titanium boride (TiB2) [R-3m, #166] was studied in r2SCAN meta-GGA, where its V/N equals 9.3 Å^3/atom. As measured, TiB2 (P6/mmm) has a volume of 8.59 Å³/atom (diffraction).
avogadrite (KBF4) [Pnma] was studied in r²SCAN+rVV10, where its lowest zone-centre optical mode frequency equals 50 1/cm and its wavenumber of the highest vibrational mode at the Brillouin zone center with TO–LO splitting equals 1181 1/cm.